| Crystal | Space group | System | Theory | Remark | Calculated electronic band gap [eV] | expt. |
|---|---|---|---|---|---|---|
| Au5Cu2 | C2/c | (001) surface, 10.9 Å film | HSE03 | - | 0.00 | - |
| SrCdCr2O8 | I-4m2 | - | HSE06 | - | 3.85 | - |
| Ti2Rh | I4/mmm | (110) surface, 8.6 Å film | HISS | - | 0.00 | bulk Ti2Rh (phase not stated): band gap 0 eV (a metal, no gap) |
| BaCuPd2O4 | Ama2 | - | vdW-DF3-opt2 | - | 0.00 | - |
| Sr<sub>2</sub>MgSb<sub>2</sub> (strontium magnesium antimonide) | #36 | (010)-oriented surface, t<sub>film</sub> = 8.8 Å | r²SCAN | - | 1.19 | - |
| Ba8ZnHg3As2P6 | P1 | - | HSE06 | - | 0.98 | - |
| MoWS<sub>2</sub>Se<sub>2</sub> | #10 | - | TASK | - | 1.28 | MoWS2Se2 (alloy, P63/mmc): optical gap 1.74 eV (nanostructure, UV-Vis absorbance) |
| Ta-W compound TaW<sub>3</sub> | #71 | (100)-oriented surface, t<sub>film</sub> = 9.5 Å | r2SCAN+rVV10+SOC | - | 0.00 | - |
| Mg-Zn compound Mg<sub>5</sub>Zn<sub>4</sub> | #139 | (100)-oriented surface, t<sub>film</sub> = 8.7 Å | HSE06 | - | 0.00 | - |
| RbScS<sub>2</sub> (rubidium scandium sulfide) | #160 | - | r²SCAN | - | 2.23 | - |
| RbNa2SbO4 | I-42m | (100) surface, 11.9 Å film | HSE12s | - | 4.49 | - |
| Sc-Rh-Pd-Ga compound Sc<sub>3</sub>Rh<sub>2</sub>PdGa<sub>3</sub> | #189 | (10-10)-oriented surface, t<sub>film</sub> = 6.2 Å | r2SCAN+SOC | - | 0.00 | - |
| AsSe<sub>2</sub> | #12 | sheet, 5L | PBEsol+D3 | - | 0.55 | - |
| AsTe<sub>2</sub> | #164 | (0001)-oriented surface, t<sub>film</sub> = 10.9 Å | HISS | - | 0.00 | - |
| Mn3Co5 | Pmm2 | - | rev-vdW-DF2 | doubtful | 0.00 | - |
| KGaSe<sub>2</sub> (potassium gallium selenide) | #15 | - | HSE06 | - | 3.38 | - |
| Ru-Rh-Pt-Al compound RuRhPtAl<sub>3</sub> | #38 | (010)-oriented surface, t<sub>film</sub> = 4.2 Å | HSE06 | - | 0.00 | - |
| Ti-Ta-Nb compound TiTa<sub>6</sub>Nb<sub>2</sub> | #164 | - | HSEsol | - | 0.00 | - |
| CrGeO<sub>4</sub> | #109 | (110)-oriented surface, t<sub>film</sub> = 4.4 Å | HSE06 | - | 2.31 | - |
| RhNi<sub>3</sub>Si<sub>2</sub> (rhodium nickel silicide) | #26 | (010)-oriented surface, t<sub>film</sub> = 20.7 Å | LDA | - | 0.00 | - |
| SrYAgSSe<sub>2</sub> | #63 | (110)-oriented surface, t<sub>film</sub> = 11.8 Å | r2SCAN+rVV10 | - | 1.97 | - |
| Pd-Cd-Ga compound Pd<sub>4</sub>CdGa | #1 | - | r2SCAN+D3(BJ) | - | 0.00 | - |
| Sc<sub>2</sub>Ni<sub>6</sub>Si (scandium nickel silicide) | #164 | (0001)-oriented surface, t<sub>film</sub> = 5.3 Å | HSE06 | - | 0.00 | - |
| Sb<sub>4</sub>S<sub>2</sub>SeTe<sub>3</sub> | #8 | - | HISS+SOC | - | 0.73 | - |
| HfTa<sub>3</sub>SiGe | #5 | - | HSE06 | - | 0.00 | - |
| Pd<sub>6</sub>Ag<sub>2</sub>B (palladium silver boride) | #225 | - | HSE06 | - | 0.00 | - |
| V-Ni compound V<sub>8</sub>Ni | #139 | (100)-oriented surface, t<sub>film</sub> = 17.4 Å | GGA-PBEsol | - | 0.00 | - |
| Ti-Ru-Ir compound Ti<sub>8</sub>Ru<sub>5</sub>Ir | #1 | - | HSE06 | - | 0.00 | - |
| Rb2YScS4 | - | (11-20) film, about 8 Å thick, with Cs for the outermost Rb | MS0 | - | 2.72 | - |
| MgAgInSe<sub>3</sub> (magnesium silver indium selenide) | #8 | (010)-oriented surface, t<sub>film</sub> = 6.4 Å | HSE06 | - | 2.26 | - |
| CdHg2S3 | Cc | (010) surface, 18.6 Å film | HSE06 | - | 1.32 | - |
| Ru-Rh-Co compound Ru<sub>2</sub>RhCo<sub>3</sub> | #156 | - | HSE06 | - | 0.00 | - |